* M'-type yttrium tantalate: PBE volume 13 Å³ per atom; vs observed: volume 12.21 Å³/atom (diffraction)
* indium(III) nitride (InN), (10-10) surface plane, 15.5 Å thick: PBEsol ionization potential (IP) 5.2 eV
* Sn2WNbS8 [Cm]: PBE+D3(BJ) a 12.24 Å, lattice parameter b 6.827 Å, c-axis lattice parameter 6.244 Å, volumetric mass density 5.220 g/cm^3, average nearest-neighbor distance ⟨dNN⟩ 2.442 Å, angle between the a and c axes of the conventional cell 110.1 deg
* rock-salt scandium antimonide (001) surface, 14.7 Å thick: RPBE vacuum work function 4.1 eV
* AlZr2 (101) surface [I4/mcm], 4.2 Å thick: PET-MAD-S 1.6 (machine-learned potential) E_surf 1.7 J m⁻²
* α-tin (001) surface [Fd-3m], 6.5 Å thick hydrogen-passivated film: PBE electron affinity (EA) 3.8 eV
* ordered Ta0.5Nb0.5As0.5P0.5 (010) surface [Imm2], 6.9 Å thick: optB88-vdW (remark: doubtful: it includes the strain energy of another functional's geometry) E_surf 2.5 J m⁻²
* NbHfSe4 [P2/m], 2D sheet, 3-layer stack: PBE vacuum work function 5.0 eV
* aluminum (Al), (110) surface plane, 12.8 Å thick: PET-OMat-S (machine-learned potential) E_surf 0.9 J m⁻²; vs observed: Al (fcc, Fm-3m): mean surface energy 1.169 J/m² (polycrystal, ultrasonic measurement)
* CsKTl2O2 [P-1]: r2SCAN theoretical electronic band gap 1.7 eV
* ordered In0.75Ga0.25Se0.75S0.25 [Pm], 2D sheet, 2-layer stack: r2SCAN+D3(BJ) (remark: doubtful) mh* (harmonic average over directions) 3.308 m₀
* GePbCSn [R3m]: rev-vdW-DF2 a 4.056 Å, c-axis lattice parameter 20.42 Å
* GeSSe, indium substitutional on germanium (In_Ge) (next to 2 S and 4 Se) in a sheet, 1/16 substitution: PBE a 3.528 Å, lattice parameter b 6.172 Å, vertical height h between the lowest and highest atoms 3.217 Å, mean distance between the dopant and its 6 nearest neighbours 2.681 Å, change in the in-plane area per atom 0.543 %
* Nb2TaN3 (010) surface [Cm], 5.9 Å thick: PBEsol vacuum work function 4.2 eV
* TaTiC [Imma]: PET-OMAD-S (machine-learned potential) (remark: without LO-TO splitting) highest optical phonon frequency at Γ 740 cm^-1
* TaMoN2 [P-3m1]: PET-OMat-S (machine-learned potential) VRH shear modulus G 205.5 GPa, isotropic Young's modulus in the Voigt–Reuss–Hill (VRH) scheme 513.2 GPa, C11 523.6 GPa, C12 212.7 GPa, C13 226.5 GPa, C33 724.6 GPa
* Mg3HgO4 [Cmmm], neutral Hg-on-Mg antisite (site 1 of 2), 32-atom cell: PBE+D3(BJ) theoretical largest energy gap near the Fermi level 0.566 eV, theoretical E_LUMO − E_HOMO 0.566 eV
* hafnium mononitride (HfN) [P6_3mc], (11-20) surface plane, 5.2 Å thick: PET-OMat-S (machine-learned potential) E_surf 1.2 J m⁻²
* ordered Hf0.75Zr0.25SSe [P3m1], 2D sheet, 2-layer stack: PBE+D3(BJ) cleaving energy 0.5 J m⁻²
* ordered Cd0.5Hg0.5S [P-4m2], neutral missing mercury atom (v_Hg), 32-atom supercell: r2SCAN average outward displacement of the defect's nearest neighbors -0.152 Å, maximum change in position of a host atom 0.176 Å
* zirconium trichloride (ZrCl3) [P6_3/mcm], tin substitutional on zirconium (Sn_Zr), 1/6 substitution: r2SCAN+D3(BJ) a 6.294 Å, c-axis lattice parameter 6.362 Å, mean distance between the dopant and its 6 nearest neighbours 2.855 Å, volume change per atom 4.202 %
* C49 titanium disilicide [Cmcm], gallium substitutional on silicon (Ga_Si) (8-fold site), 6.25% Ga-doped, under +1.5% (010) epitaxial strain: PBE DOS near EF (about ±0.4 eV) 0.297 states/eV per atom
* hafnium germanate (HfGeO4) [Cmmm], (010) surface plane, 13.4 Å thick: HSE06@PBE theoretical electronic band gap 3.0 eV
* ordered InTe0.5Se0.5 [P4/mmm]: PBE volume 29 Å³ per atom